r²SCAN predicts that C15 TaCo2 has an energy of formation of -0.1 eV/atom.

HSE predicts that Cu2B2Se3S (C2) has an energy of formation of -0.3 eV/atom.

r²SCAN gives rhombohedral GdTaC2 (#166) an energy of formation of -0.5 eV/atom.

Measurements on GeTe (R3m) find a formation enthalpy of -7.8 kcal/mol (298 K). r²SCAN+rVV10 predicts that γ-germanium telluride (spin polarization neglected) has an energy of formation of 0.0 eV/atom.

r²SCAN+rVV10 gives Mg5SeS4 (I4/mmm) an energy of formation of -1.6 eV/atom.

r²SCAN gives α-BaZn2As2 (Pnma) an energy of formation of -0.8 eV/atom.

r²SCAN+rVV10 gives trigonal BaInSb (#156) an energy of formation of -0.8 eV/atom.

r²SCAN predicts that cubic Pd7Sn (#225) has an energy of formation of -0.3 eV/atom.

r²SCAN gives rhombohedral LiCu4Se4 (#166) (spin polarization neglected) an energy of formation of -0.3 eV/atom.

r²SCAN+rVV10 predicts that rhombohedral NaCeSe2 (#166) has an energy of formation of -1.9 eV/atom.

r²SCAN+U predicts that Ra2CoSi2O7 (C2/c) has an energy of formation of -3.0 eV/atom.

In the lab, NbNi3 (Pmmn) shows a formation enthalpy of -0.33 eV per atom (give or take 0.049, by calorimetry). r²SCAN predicts that D0a NbNi3 has an energy of formation of -0.3 eV/atom.

r²SCAN gives orthorhombic RbAuTl4 (#51) an energy of formation of -0.1 eV/atom.

As measured, Mn3Si (Fm-3m) has a formation enthalpy of -103 kJ/mol (298 K). r²SCAN gives Heusler-type trimanganese silicide an energy of formation of -0.2 eV/atom.

r²SCAN gives TiIrZn (P-3m1) an energy of formation of -0.7 eV/atom.

r²SCAN gives tetragonal Ba2ZnN2 (#139) an energy of formation of -0.6 eV/atom.

r²SCAN predicts that rhombohedral Na8Si7O18 (#166) has an energy of formation of -2.7 eV/atom.

r²SCAN+rVV10 gives orthorhombic barium bromoiodide (BaIBr) (#62) an energy of formation of -2.4 eV/atom.

Experimentally, PbTe (Fm-3m) has a formation enthalpy of -70.6 kJ/mol (at 298 K). r²SCAN+rVV10 gives rock-salt lead telluride an energy of formation of -0.5 eV/atom.

Measurements on PtSb2 (Pa-3) find a formation enthalpy of -161 kJ/mol, or -0.556 eV per atom (at 298 K, by direct synthesis calorimetry). r²SCAN+rVV10 predicts that pyrite-type platinum diantimonide has an energy of formation of -0.5 eV/atom.

r²SCAN+rVV10 gives rhombohedral Sb2SiTe4 (#166) an energy of formation of 0.0 eV/atom.

r²SCAN+U predicts that Sc7V9O24 (P1) has an energy of formation of -3.1 eV/atom.

r²SCAN gives orthorhombic lanthanum borate (LaBO3) (#62) an energy of formation of -3.3 eV/atom.

r²SCAN gives orthorhombic ZrMnB4 (#55) an energy of formation of -0.7 eV/atom.